First-principles data

Q: What does M06-2X give for AlGaTlP3 (P3m1)?
A: The computed smallest direct gap is 3.715 eV.

Q: What does SevenNet-l3i5 (machine-learned potential) give for Mn6N (P-31m)?
A: The volume is 10 Å³ per atom.

Q: What does r²SCAN give for PNO (P-4)?
A: The density is 2.712 g/cm³, the mean distance to the nearest neighbour is 1.540 Å, the lattice constant a is 4.625 Å, the lattice constant c is 6.983 Å and the shortest distance from P to another atom is 1.532 Å.

Q: What does TPSSh give for Hg2Cd3MgTe6 (P3m1) (+3.6% uniaxial strain along [1-100])?
A: The computed smallest direct gap is 0.695 eV.

Task: estimate the LDA result for AlZnPTe (R3m).
Answer: hole mass (harmonic mean over directions) 0.248 m_e

Task: estimate the rVV10 result for Xe (P6_3/mmc).
Answer: computed smallest direct gap 5.729 eV
Measurements on Xe (fcc, Fm-3m) find a band gap of 9.3 eV.

Q: What does TASK give for HgCd3SSe3 (Cm)?
A: The mean electron mass is 0.13 electron masses.

Task: estimate the PET-OMAD-S (machine-learned potential) result for ZrTaNbSi6 (P2) (remark: without LO-TO splitting).
Answer: top optical phonon 374 cm⁻¹

Task: estimate the r²SCAN result for TaAu3 (Pmmn) (remark: without LO-TO splitting).
Answer: top optical phonon 168 cm⁻¹

Q: What does r2SCAN+rVV10 give for rhombohedral graphite (C) (R-3m)?
A: The volume is 9 Å³ per atom.
In the lab, it shows a volume of 8.74 Å³/atom (diffraction).

Task: estimate the PET-OMat-S (machine-learned potential) result for B2PAs (Pmc2_1) (remark: without LO-TO splitting).
Answer: top optical phonon 753 cm⁻¹

Q: What does PBEsol give for Cu3Nb (P6_3/mmc)?
A: The density of states within about 0.2 eV of the Fermi level is 0.933 states/eV per atom.

Q: What does r²SCAN give for LaAs2O4Br (P4/mmm) (remark: doubtful)?
A: The hole mass (harmonic mean over directions) is 0.910 m_e.

Q: What does PET-MAD-S 1.6+D3(BJ) (machine-learned potential) give for AlHgSCl (P3m1)?
A: The elastic constant C44 is 5.24 GPa and the Poisson's ratio (Hill average) is 0.280.

Task: estimate the r2SCAN+D3(BJ) result for Al2Ba2O5 (I-42m).
Answer: volume 14 Å³ per atom

Q: What does PBEsol give for Au2Ti2C (R-3m)?
A: The bulk modulus is 169 GPa.